DFT results

[GGA-PBEsol] ScInBN3 in P-3m1: atomic volume = 12.5 A^3/atom
[SevenNet-0 (machine-learned potential)] TaWMoN3 in R3: atomic volume = 10.7 A^3/atom
[PET-OMAD-S (machine-learned potential)] PdCd3 in Pm-3m, -1.5% axial strain in the [001] direction: atomic volume = 18.0 A^3/atom
[GFN1-xTB (tight binding)] SnGeSi6 in P3m1: atomic volume = 23.3 A^3/atom
[GGA-PBEsol] InGaCdO4 in R3m: atomic volume = 12.8 A^3/atom
[PET-OMat-S (machine-learned potential)] LiAgB2C2 in P-3m1: atomic volume = 8.9 A^3/atom
[GFN1-xTB (tight binding)] Al4P2AsSb in Pmm2: atomic volume = 22.3 A^3/atom
[r²SCAN] Ti3Al3C5 in P63/mmc: atomic volume = 10.6 A^3/atom
[SevenNet-l3i5 (machine-learned potential)] Zr2WTiSi4 in Pm, -2.4% axial strain in the [100] direction: atomic volume = 15.9 A^3/atom
[MACE-MPA-0 (machine-learned potential)] Ru3RhAl4 in P4/mmm, P4/mmm configuration, 33% heteroatomic pairs: atomic volume = 13.6 A^3/atom
[GGA-PBEsol] Ga2AlAs3 in P3m1, +1% axial strain in the [11-20] direction: atomic volume = 23.1 A^3/atom
[rVV10] CrTaSe2Te2 in P-6m2 (remark: not the ground state): atomic volume = 24.7 A^3/atom
[GGA-PBEsol] CoNi3Si2 in Pmc21: atomic volume = 10.6 A^3/atom
[SevenNet-l3i5 (machine-learned potential)] Ta3NbRu4 in I4/mmm, at 8 GPa: atomic volume = 15.6 A^3/atom
[GGA-PBE] rutile vanadium dioxide in P4_2/mnm, ferromagnetic configuration: atomic volume = 9.9 A^3/atom; vs observed: VO2 (P42/mnm): volume 9.77 Å³/atom (diffraction)
[PET-OMat-S (machine-learned potential)] Sn5Ge3Si2 in Cm, -0.5% biaxial strain in the (001) plane: atomic volume = 28.9 A^3/atom